Calculations on Ga2AlN3 in P3m1 (+3% uniaxial strain along [0001], other dimensions held) with DFT (r2SCAN) yield a calculated band gap E_g of 2.47 eV. In experiments on Ga2AlN3 (alloy, P63mc), the band gap is 4.09 eV (film, photoluminescence peak).
With DFT (PBEsol), we obtain for RbScSbH in P3m1 (remark: without LO-TO splitting) a maximum zone-center phonon frequency (no LO-TO splitting) of 1304 cm-1.
Calculations on Sr2HfS4 in I4/mmm (with the lattice vectors of Ba2HfS4) with DFT (PBEsol) yield an average nearest-neighbor distance of 2.636 Å and a mean bond length between the Sr site and its 9 nearest neighbours of 3.344 Å.
With PET-MAD-S 1.6 (machine-learned potential), we obtain for ordered Cd0.8Zn0.2S0.2Te0.8 in R3m (-1.5% biaxial strain parallel to (11-20)) an elastic strain energy of 3.311 meV atom⁻¹ and an average of the two in-plane principal stresses (tension taken as positive) of -1.083 GPa.
With DFT (LDA), we obtain for ordered SnTe0.5S0.75Se0.75 in P3m1 a ΔE_f of -0.32 eV per atom.
Calculations on MgRh2In in Fm-3m with DFT (r2SCAN) (remark: doubtful) yield an average Fermi velocity of 7.337 10⁵ m/s.
With PET-OMat-S (machine-learned potential), we obtain for high-temperature Ru2Ge3 (+1.5% biaxial strain parallel to (001)) a min. optical phonon freq. at Γ (imag. as negative) of -34.65 cm-1.
Calculations on WRh2Cu in I4/mmm with DFT (PBEsol) (remark: without LO-TO splitting) yield a maximum zone-center phonon frequency (no LO-TO splitting) of 236 cm-1.
With vdW-DF3-opt1, we obtain for MgRh3B in Pm-3m an atomic volume of 13.5 Å³/atom.
With BEEF-vdW, we obtain for TiPt2Se3Te3 in P3m1 a near-Fermi-level density of states (DOS, window half-width ≈ 0.2 eV) of 0.291 states/eV per atom.
Calculations on ordered ScTe0.5Se1.5 in P1 with DFT (PBEsol) yield a highest phonon frequency at q = 0 for the cell used in the calculation of 280.4 cm-1 and a formation energy referenced to the C2/m phases of ScSe2 and ScTe2 of 14.49 meV atom⁻¹.
Calculations on Hf3ZrC4 in I4/mmm with r²SCAN+SOC yield a near-Fermi-level density of states (DOS, window half-width ≈ 0.2 eV) of 0.121 states/eV per atom.
Calculations on GeSiN2O in Cm with LAK yield an atomic volume of 13.1 Å³/atom.
With DFT (PBEsol), we obtain for Ti2SiC in P4/mmm a near-Fermi-level density of states (DOS, window half-width ≈ 0.2 eV) of 0.213 states/eV per atom, an average Fermi velocity of 3.304 10⁵ m/s, a Hill-averaged shear modulus G_H of 82.15 GPa, a VRH Young's modulus of 211.6 GPa, an elastic constant C11 of 286.3 GPa and an elastic constant C12 of 151.7 GPa.
With MACE-MPA-0 (machine-learned potential), we obtain for HfAgGa2 in P4/mmm an atomic volume of 17.5 Å³/atom.
With DFT (LDA), we obtain for Ba2Mg3Ge in R-3m a ΔE_f of -0.31 eV per atom.
With CAM-B3LYP, we obtain for YSbO3 in R3m an atomic volume of 18.0 Å³/atom.
Calculations on trigonal GST-147 (+0.8% [1-100] uniaxial strain) with rVV10 yield an elastic strain energy of 0.339 meV atom⁻¹ and an applied uniaxial stress (σ > 0 for tension) of 0.415 GPa.
With TPSS, we obtain for La2Ti4Pd3Rh in Amm2 (remark: doubtful: it includes the strain energy of another functional's geometry) a formation energy referenced to the I4/mmm phases of LaTi2Rh2 and LaTi2Pd2 of -10.77 meV atom⁻¹.
Calculations on La2CoSn in R3m with hybrid DFT (HSE06) yield a min. optical phonon freq. at Γ (imag. as negative) of 101.0 cm-1.
With DFT (PBEsol), we obtain for SnPbAuCl7 in P1 (remark: doubtful) an electron effective mass m* of 1.78 m_e.
With DFT (r2SCAN), we obtain for Mg3Cu2In in P4/mmm a min. optical phonon freq. at Γ (imag. as negative) of 60.39 cm-1.
With DFT (r2SCAN), we obtain for Na3In3SeS5 in P31m (under an applied pressure of 2 GPa) a min. optical phonon freq. at Γ (imag. as negative) of 87.19 cm-1.
Calculations on Y6NbS12 in R-3 with MACE-MPA-0 (machine-learned potential) (remark: without LO-TO splitting) yield a maximum zone-center phonon frequency (no LO-TO splitting) of 338 cm-1.
With hybrid DFT (HSE06), we obtain for MgV2Rh3 in P4/mmm an elastic constant C33 of 230.0 GPa, an elastic constant C44 of 68.26 GPa, a Poisson's ratio ν_H in the Hill approximation of 0.344, a longitudinal wave speed c_L in a polycrystal of 5.234 km/s, a polycrystalline shear wave velocity of 2.550 km/s and a θ_D from the mean sound velocity of 354.9 K.
With DFT (PBEsol), we obtain for SrCaPd2Si2 in P4mm an elastic constant C33 of 77.72 GPa, an elastic constant C44 of 34.25 GPa, a polarization-averaged intraband plasma energy of 4.273 eV, a ħω_p,ab of 4.900 eV, a Drude plasma energy ħω_p along the c axis of 2.599 eV and a product of resistivity and electron mean free path, averaged over directions of 13.49 10⁻¹⁶ Ω m².
With DFT (r2SCAN), we obtain for CsTiO6Cl in P312 (+2.4% biaxial strain parallel to (0001)) a static k value of 13.8.
With r²SCAN+D3(BJ), we obtain for Al2Se5 in C2/m (-3% [010] uniaxial strain) an atomic volume of 24.5 Å³/atom.
With DFT (r2SCAN), we obtain for Mo5Pt3 in Cmmm a λ of 0.597 and an electronic mean free path at T = 300 K of 4.530 nm.
With DFT (r2SCAN), we obtain for Au2ZnSiSe2S2 in C2 an electron effective mass m* of 0.25 m_e.
With GFN1-xTB (tight binding), we obtain for ordered Ge0.5Si1.5C3 in Cm (under an applied pressure of 10 GPa) (remark: doubtful: it relaxed to a cell whose proportions differ from the given one's by over 8%) an atomic volume of 10.0 Å³/atom.
With DFT (r2SCAN), we obtain for Mn2FeB2 in Cmmm a ρ_calc of 6.865 g cm⁻³, an average nearest-neighbor distance of 2.008 Å, a lattice constant a of 2.926 Å, a cell parameter along the b axis of 10.66 Å, a unit-cell edge length c of 2.905 Å and a mean bond length between the Fe site and its 2 nearest neighbours of 2.169 Å.